Calculated properties

Q: What does PBE+D3(BJ) give for rhombohedral bismuth selenide (ε_biax = +2% in the (0001) plane)?
A: The atomic volume is 28.7 Å³/atom.
Experimentally, unstrained Bi2Se3 (R-3m) has a volume of 28.38 Å³/atom (diffraction).

Task: estimate the MACE-MPA-0 (machine-learned potential) result for orthorhombic iridium platinum oxide IrPtO4 in Cmmm (+2% axial strain in the [100] direction).
Answer: strain energy 3.671 meV per atom and uniaxial stress (tension positive) 5.119 GPa